Computed values

Measurements on Be12Fe (I4/mmm) find a = 7.253, c = 4.232 Å (ThMn12 type). DFT (PBEsol) predicts that Be<sub>12</sub>Fe (I4/mmm) has a lattice constant a of 7.109 Å and a lattice constant c of 4.061 Å.

DFT (PBEsol) predicts that Sr<sub>2</sub>CuNi<sub>3</sub>Sb<sub>4</sub> (C222) has a lattice constant a of 6.321 Å, a lattice constant b of 6.334 Å and a lattice constant c of 10.20 Å.

r2SCAN meta-GGA predicts that hafnium at the gallium position (Hf<sub>Ga</sub>) in α-AgGaO<sub>2</sub> (1/7 substitution) has a lattice constant a of 3.018 Å, a lattice constant c of 19.02 Å, a mean distance from the doped site to its 6 nearest neighbours of 2.085 Å and a change in volume per atom of 4.459 %.

r2SCAN meta-GGA gives AuAg (P-6m2) a lattice constant a of 2.890 Å, a lattice constant c of 4.817 Å, a density of 14.53 g/cm³, a mean distance to the nearest neighbour of 2.890 Å and a shortest distance between two atoms of 2.890 Å.

r2SCAN meta-GGA predicts that indium at the mercury position (In<sub>Hg</sub>) in HgGaAlS<sub>3</sub>Se (P1) (1/5 substitution) has a lattice constant a of 5.684 Å, a lattice constant b of 5.761 Å, a lattice constant c of 6.469 Å, a mean distance from the doped site to its 4 nearest neighbours of 2.607 Å and a change in volume per atom of 1.293 %.

rVV10 predicts that PbCdSeTe (P1) has a lattice constant a of 4.477 Å, a lattice constant b of 9.910 Å and a lattice constant c of 10.18 Å.

DFT (PBEsol) gives MnFe<sub>4</sub>PdNi<sub>4</sub> (P4mm) a lattice constant a of 2.543 Å and a lattice constant c of 17.66 Å.

r2SCAN meta-GGA gives Au substituting for Nb in A15 Nb3Ge (Pm-3n) (1 in 24) a lattice constant a of 5.145 Å, a mean distance from the doped site to its 14 nearest neighbours of 3.030 Å and a change in volume per atom of -0.130 %.

HSE06 hybrid DFT gives ordered Ba<sub>0.75</sub>Ca<sub>0.25</sub>Te (P2/c) a lattice constant a of 8.438 Å, a lattice constant b of 9.754 Å, a lattice constant c of 8.433 Å and a β of the conventional cell of 109.5 °.

DFT (PBEsol) predicts that silver at the copper position (Ag<sub>Cu</sub>) in LaNi<sub>4</sub>Cu (F-43m) (1/4 substitution) has a lattice constant a of 6.930 Å, a mean distance from the doped site to its 16 nearest neighbours of 2.927 Å and a change in volume per atom of 1.254 %.

r2SCAN meta-GGA predicts that Ca<sub>3</sub>InN<sub>3</sub> (Cmcm) has a lattice constant a of 9.132 Å, a lattice constant b of 10.41 Å and a lattice constant c of 5.031 Å.

r2SCAN meta-GGA gives LaNiGa<sub>3</sub> (I4mm) a lattice constant a of 4.286 Å and a lattice constant c of 10.20 Å.

DFT (PBEsol) gives Mg<sub>3</sub>HfCo<sub>8</sub> (P3m1) a lattice constant a of 4.752 Å and a lattice constant c of 7.791 Å.

r2SCAN meta-GGA gives nickel at the zinc position (Ni<sub>Zn</sub>) in chalcopyrite ZnGeP<sub>2</sub> (I-42d) (1/8 substitution) a lattice constant a of 5.429 Å, a lattice constant c of 10.67 Å, a mean distance from the doped site to its 4 nearest neighbours of 2.219 Å and a change in volume per atom of -1.271 %.

r2SCAN meta-GGA gives Ga<sub>7</sub>P<sub>3</sub>As<sub>4</sub> (Imm2) a lattice constant a of 3.943 Å, a lattice constant b of 3.943 Å and a lattice constant c of 38.98 Å.

r2SCAN meta-GGA gives bismuth at the titanium position (Bi<sub>Ti</sub>) (site 5 of 6) in Magnéli phase Ti<sub>6</sub>O<sub>11</sub> (P-1) (1/12 substitution) a lattice constant a of 5.576 Å, a lattice constant b of 7.179 Å, a lattice constant c of 9.943 Å, a mean distance from the doped site to its 6 nearest neighbours of 2.294 Å and a change in volume per atom of 4.242 %.

r2SCAN meta-GGA gives oxygen at the nitrogen position (O<sub>N</sub>) (site 3 of 3) in Hf<sub>5</sub>NbN<sub>6</sub> (P-6m2) (1/24 substitution) a lattice constant a of 3.109 Å, a lattice constant c of 16.43 Å, a mean distance from the doped site to its 6 nearest neighbours of 2.307 Å and a change in volume per atom of 0.145 %.

r2SCAN+D3(BJ) predicts that Ta<sub>2</sub>W<sub>2</sub>S<sub>7</sub>Te (P3m1) has a lattice constant a of 3.287 Å and a lattice constant c of 25.08 Å.

r2SCAN meta-GGA predicts that aluminum at the silicon position (Al<sub>Si</sub>) in Ti<sub>3</sub>Si (Cmcm) (1/8 substitution) has a lattice constant a of 5.745 Å, a lattice constant b of 9.613 Å, a lattice constant c of 4.515 Å, a mean distance from the doped site to its 12 nearest neighbours of 2.816 Å and a change in volume per atom of 0.880 %.

r2SCAN meta-GGA gives zirconium at the uranium position (Zr<sub>U</sub>) in USi<sub>3</sub> (Pm-3m) (1/8 substitution) a lattice constant a of 4.001 Å, a mean distance from the doped site to its 12 nearest neighbours of 2.813 Å and a change in volume per atom of -0.529 %.

r2SCAN meta-GGA gives Ni<sub>5</sub>GaAs (P4/mmm) a lattice constant a of 3.628 Å, a lattice constant c of 6.331 Å, a density of 8.731 g/cm³, a mean distance to the nearest neighbour of 2.372 Å and a mean distance from Ga to its 12 nearest neighbours of 2.520 Å.

In the lab, BiF3 (Pnma) shows a = 6.56, b = 7.017, c = 4.845 Å (powder XRD, on the paper's own axes). In the lab, BiF3 (cubic, Fm-3m) shows a density of 8.3 g/cm³ (298 K). HSE06 hybrid DFT gives BiF<sub>3</sub> (Pnma) a lattice constant a of 6.527 Å, a lattice constant b of 7.015 Å, a lattice constant c of 5.106 Å, a density of 7.556 g/cm³, a mean distance to the nearest neighbour of 2.269 Å and a shortest distance between two atoms of 2.199 Å.

r2SCAN meta-GGA predicts that Pd2NiSb6 (P-31m) has a lattice constant a of 6.668 Å, a lattice constant c of 5.422 Å, a density of 7.971 g/cm³, a mean distance to the nearest neighbour of 2.621 Å and a shortest distance between two atoms of 2.603 Å.

HSE06 hybrid DFT gives palladium at the calcium position (Pd<sub>Ca</sub>) in brownmillerite-type Ca<sub>2</sub>Al<sub>2</sub>O<sub>5</sub> (Pd doping level: 12.5%) a lattice constant a of 14.30 Å, a lattice constant b of 5.410 Å, a lattice constant c of 5.239 Å, a mean distance from the doped site to its 7 nearest neighbours of 2.393 Å and a change in volume per atom of -0.223 %.

DFT (PBEsol) gives a (10-10) thin film of Hf<sub>2</sub>Si (around 12 Å in thickness) a lattice constant a of 3.681 Å, a lattice constant b of 7.225 Å, a mean distance to the nearest neighbour of 2.697 Å and a height between the outermost atoms of 10.83 Å.

r2SCAN+D3(BJ) gives Ti substituting for Sb (site 3 of 3) in SbTe (P-3m1) (1 in 18) a lattice constant a of 4.314 Å, a lattice constant c of 23.36 Å, a mean distance from the doped site to its 3 nearest neighbours of 2.855 Å and a change in volume per atom of -2.020 %.

DFT (PBEsol) predicts that Y<sub>3</sub>Co<sub>2</sub>Zn (P4/mmm) has a lattice constant a of 3.338 Å, a lattice constant c of 10.30 Å, a density of 6.506 g/cm³, a mean distance to the nearest neighbour of 2.879 Å and a shortest distance between two atoms of 2.837 Å.

r2SCAN meta-GGA gives NiSbO<sub>2</sub> (C222<sub>1</sub>) a lattice constant a of 5.171 Å, a lattice constant b of 8.566 Å and a lattice constant c of 4.924 Å.

r2SCAN meta-GGA predicts that Ga<sub>2</sub>AlBAs<sub>4</sub> (P-42m) has a lattice constant a of 5.470 Å and a lattice constant c of 5.430 Å.

In experiments on Ce5Si3 (I4/mcm), a = 7.89, c = 13.77 Å. DFT (PBEsol) gives Ce<sub>5</sub>Si<sub>3</sub> (I4/mcm) a lattice constant a of 7.636 Å and a lattice constant c of 12.57 Å.

DFT (PBEsol) predicts that Ti<sub>2</sub>Co<sub>5</sub>Ag<sub>3</sub> (P3m1) has a lattice constant a of 2.652 Å and a lattice constant c of 22.13 Å.

r2SCAN meta-GGA predicts that CoIn<sub>8</sub> (P-62m) has a lattice constant a of 7.784 Å, a lattice constant c of 4.013 Å, a density of 7.708 g/cm³, a mean distance to the nearest neighbour of 2.802 Å and a shortest distance between two atoms of 2.719 Å.